First-principles data

Calculations on YbPbS2 (space group R-3m) with PBEsol yield a lattice parameter a of 4.038 angstrom, a unit cell dimension c of 20.10 angstrom, a ρ of 7.798 g/cc and an average nearest-neighbour interatomic distance of 2.832 angstrom.
Experiment gives unstrained Bi2Te3 (R-3m) a density of 7.73 g/cm³ (298 K). Experiment gives unstrained Bi2Te3 (rhombohedral tetradymite, R-3m) a = 4.384, c = 30.487 Å. Calculations on Bi2Te3 (space group R-3m) (-0.75% biaxial strain in the (0001) plane) with PBE+D3(BJ) yield a lattice parameter a of 4.351 angstrom, a unit cell dimension c of 30.37 angstrom, a ρ of 8.011 g/cc, an average nearest-neighbour interatomic distance of 3.096 angstrom, a minimum distance from Bi to its nearest neighbors of 3.062 angstrom and a maximum first-shell bond length around bismuth of 3.232 angstrom.
When CoCr2O4 (Fd-3m) is measured, a = 8.336 Å (spinel). Calculations on spinel CoCr2O4 (space group Fd-3m) with PBE+U yield a lattice parameter a of 8.468 angstrom.
Calculations on CrNbS4 (space group Cmmm) (no spin) with PBEsol yield a lattice parameter a of 8.126 angstrom, a cell parameter along the b axis of 8.138 angstrom, a unit cell dimension c of 3.192 angstrom, a ρ of 4.298 g/cc and an average nearest-neighbour interatomic distance of 2.290 angstrom.